| Formula | Space group | System | Method | Remark | Result | expt. |
|---|---|---|---|---|---|---|
| SnPbTe2 | - | (110)-oriented film, thickness ≈ 10 Å, indexed as {100} in the underlying cubic cell, Ge substituted for the outermost Sn | HSE06@PBE | - | conduction band minimum below the vacuum level 4.00 eV | - |
| FeNi | P-6m2 | (11-20) surface, 5.0 Å film | vdW-DF-C09 | - | electronic DOS in a window of about ±0.2 eV centered on the Fermi energy 1.065 states/eV per atom; spin polarization around the Fermi energy -63.45 %; largest on-site spin moment 3.079 μ_B | - |
| AlCsO2 | I4_1/amd | Hg_Al, -1% biaxial strain in the (001) plane, 1/8 doping | DFT (LDA) | - | theoretical largest energy gap near the Fermi level 2.906 eV; theoretical energy separation between the highest filled and lowest empty states 0.000 eV | - |
| Ru2SrBaO6 | Imm2 | V_Ru⁰, 30-atom supercell, elemental reference states | DFT-r2SCAN | doubtful: it includes the strain energy of another functional's geometry | energy of formation 1.83 eV | - |
| ordered Mg0.6Zn0.4O | C2/m | - | HSE06+D4 | - | theoretical Eg (direct) 5.212 eV | - |
| AgMg3 | Immm | - | EAM (force field) | doubtful: it relaxed to a cell whose proportions differ from the given one's by over 8% | highest Gamma-point phonon wavenumber of the calculated cell 307.4 cm^-1; enthalpy of mixing ΔH_mix with respect to pure P63/mmc magnesium and P63/mmc silver 116.7 meV/atom | - |
| SiC | C2 | - | GFN1-xTB (tight binding) | - | V/N 11.5 Å³/atom | SiC (R3m): volume 10.36 Å³/atom (diffraction) |
| GaAu (001) | Pnma | thickness t = 12.9 Å | optB88-vdW | - | vacuum work function 4.38 eV | - |
| BaSi | - | (001) film, about 10 Å thick | DFT-r2SCAN | - | vacuum work function 2.47 eV | - |
| Cr4CuMgSe8 | F-43m | - | DFT-PBE | - | magnetic moment per atom 0.79 μB/atom | - |
| Cs6O2ICl | P-6m2 | - | DFT (LDA) | - | average electron effective mass 0.32 m₀ | - |
| TiSi | Cmmm | H_i⁰, 32-atom supercell, Si-rich conditions | DFT-PBE | doubtful: it includes the strain energy of another functional's geometry | energy of formation 0.79 eV | - |
| ordered PbS0.5Se0.5 (11-20) | P3m1 | thickness t = 5.0 Å | HSE06@PBE | - | theoretical Eg (direct) 2.385 eV | bulk PbS0.5Se0.5 (alloy, Fm-3m): band gap 0.33 eV (300 K) |
| FeNi2 | I4/mmm | (001) surface, 5.3 Å film | DFT-PBE | - | magnetic moment per atom 1.38 μB/atom | - |
| AlGa2As2Sb (100) | Pmn2_1 | thickness t = 4.1 Å | vdW-DF-C09 | - | conduction band minimum below the vacuum level 3.57 eV | - |
| gamma-Y2Si2O7 (010) | P2_1/c | thickness t = 5.4 Å | DFT-r2SCAN | - | mean nearest-neighbour distance 1.729 Å; slab thickness between the outermost nuclei 4.177 Å; shortest nearest-neighbor distance 1.615 Å | - |